According to HSE06, Ge2O3 in R-3 has a calculated smallest direct gap of 4.497 eV.
According to r2SCAN, CaAgTeF in P4/nmm (+1% strain applied along the [001] axis) has a calculated smallest direct gap of 1.800 eV.
At the HSE06 level, Rb3NbSe2Te2 in Fmm2 shows a calculated smallest direct gap of 2.168 eV and a hole mass (harmonic mean over directions) of 0.965 m_e.
At the evGW0@r2SCAN level, lead hafnium oxide in R-3 shows a calculated smallest direct gap of 5.010 eV. As measured, PbHfO3 (perovskite, Pbam) has a band gap of 3.4 eV (optical measurement).